Calculated properties

HSEsol predicts that Ni5Pt in P-6m2 (+1.5% (0001) biaxial strain, out-of-plane dimension fixed) (remark: doubtful) has an E(ε) − E(0) of 6.186 meV/atom and an avg. in-plane stress (+ = tension) of 6.024 GPa.
HSE gives ZnLi2Si in F-43m a calculated electronic band gap of 0.6 eV.
PET-MAD-S 1.6 (machine-learned potential) gives AlZn4 in C2/m a G_H of 19.23 GPa, an E_VRH of 52.91 GPa, a VRH Poisson's ratio of 0.375, an isotropic aggregate V_P of 3.845 km s⁻¹, a shear sound speed (polycrystalline) of 1.717 km s⁻¹ and a Debye temperature (elastic) of 235.5 K.
HSE gives Sn2Ge3Si3 in Cmm2 (remark: doubtful) a calculated E_g^dir of 0.667 eV.
WC gives AgPtMg2 in Fm-3m a mean atomic volume of 16 A^3/atom.
PET-MAD-S 1.6 (machine-learned potential) predicts that rock salt zirconium(III) nitride in Fm-3m (+1.6% (110) biaxial strain) has a mean atomic volume of 12 A^3/atom. In experiments on unstrained ZrN (Fm-3m), the volume is 11.99 Å³/atom (diffraction).
r2SCAN+D3(BJ) gives ordered GeS0.5Se1.5 in Cm (-3.6% (001) biaxial strain) a calculated E_g^dir of 1.326 eV.
optB88-vdW gives ScRbO2 in R-3m (remark: doubtful) a hole effective mass m_h* harmonically averaged over directions of 1.095 mₑ.
r²SCAN gives hexagonal diamond Sn in P63/mmc a mean atomic volume of 35 A^3/atom. Measurements on Sn (I41/amd) find a volume of 27.05 Å³/atom (diffraction).
rVV10 gives Ga6In2Se7S in P3m1 (+1% (0001) biaxial strain, out-of-plane dimension fixed) a softest optical mode frequency at q = 0 (negative if unstable) of 10.98 cm^-1.
GGA-PBEsol predicts that FeAlGe in P4/nmm has an E_f of -0.3 eV per atom.
HSE06+D3(BJ) gives AlSbSe3 in C2/m (lattice fixed to that of AlAsSe3) a calculated electronic band gap of 1.2 eV.